SrIn₂I₄ in C2/m, No. 12, under 1 GPa by DFT-r2SCAN → static relative permittivity 13.3
TiNb₃B₄ in Cm, No. 8 by r2SCAN+SOC → average volume per atom 11.2 Å^3/atom
BaScF5 in P4/mmm by DFT (LDA) (remark: doubtful) → hole effective mass (harmonic mean over directions) 1.914 m_0
Ba₂CdBi₂ in Cmc2₁, No. 36 by WC → lowest ω_opt(Γ) (< 0 if imaginary) 40.49 cm⁻¹
Pt7Pd in Fm-3m by DFT-PBEsol → incompressibility 279 GPa
Ag₂PtPd in P4/mmm, No. 123 by DFT-r2SCAN → average volume per atom 16.1 Å^3/atom
Na₂SrGeI₆ in R3, No. 146, fixed Na₂SrSnI₆ cell by DFT-PBEsol → static relative permittivity 13.1
MoNiAl in Imma, No. 74 by PET-OMat-S (machine-learned potential) → incompressibility 204 GPa
BaAuZn₂ in R3m, No. 160 by HISS → average volume per atom 26.0 Å^3/atom
Y₂Ru₃Cu in R3̄m, No. 166 by DFT-r2SCAN → average volume per atom 17.3 Å^3/atom
HfTi₃Ta₄Ge₄ in I4mm, No. 107 by AM05 (remark: doubtful: it includes the strain energy of another functional's geometry) → ΔH_mix relative to HfTaGe (P4/nmm) and TiTaGe (P4/nmm) 8.749 meV per atom
ZnN6 in P21/c, -0.75% uniaxial strain along [010] by HSE06+D3(BJ) → computed smallest valence-to-conduction band gap at the same k-point 5.392 eV
rock-salt GaTe in Fm-3m, -3% uniaxial strain along [111] by HISS+SOC (remark: without LO-TO splitting) → ω_max(Γ) 73 cm⁻¹; vs expt.: unstrained GaTe (monoclinic, C2/m): highest zone-centre phonon 283.8 cm⁻¹ (angle-resolved polarized Raman)
Sn2PbSiO8 in C2/m by DFT-r2SCAN → ρ 7.378 g/cc, average nearest-neighbor distance 1.906 Å, lattice parameter along the a axis 9.106 Å, unit-cell parameter b 6.270 Å, lattice constant c 4.736 Å, β (conventional cell) 90.47 °
SrAu₂Si₂ in I4/mmm, No. 139 by DFT-r2SCAN → average volume per atom 19.8 Å^3/atom; vs expt.: volume 19.36 Å³/atom (diffraction)
Be₂SnGeAs₄ in I4̄, No. 82, (001) biaxial strain, ε = +1% by WC → average volume per atom 21.1 Å^3/atom
GaAl4N2P3 in I-4m2, +0.8% biaxial strain in the (001) plane by DFT-HSE06 → average volume per atom 15.8 Å^3/atom
ZrTiSe₄ in P1̄, No. 2 by mTASK → computed band-gap energy 1.00 eV
GaAl3N4 in P-43m by PET-OMat-S (machine-learned potential) → average volume per atom 10.9 Å^3/atom
Pb₂LaTaO₆ in R3̄, No. 148 by DFT-r2SCAN → effective mass of electrons 0.47 m_0
Zn₃Zr₂TiN₆ in C2/m, No. 12 by DFT (LDA) → computed band-gap energy 0.86 eV
Sr₆AlFeO₂ in Fm3̄m, No. 225 by DFT (LDA) → magnetization M 0.22 μ_B/atom
V2TaMoSi4 in Pmm2 by DFT (LDA) (remark: doubtful: it includes the strain energy of another functional's geometry) → heat of formation -0.34 eV/atom
CsSrH₂F in P4/mmm, No. 123 by PET-MAD-S 1.6 (machine-learned potential) → lowest ω_opt(Γ) (< 0 if imaginary) 43.16 cm⁻¹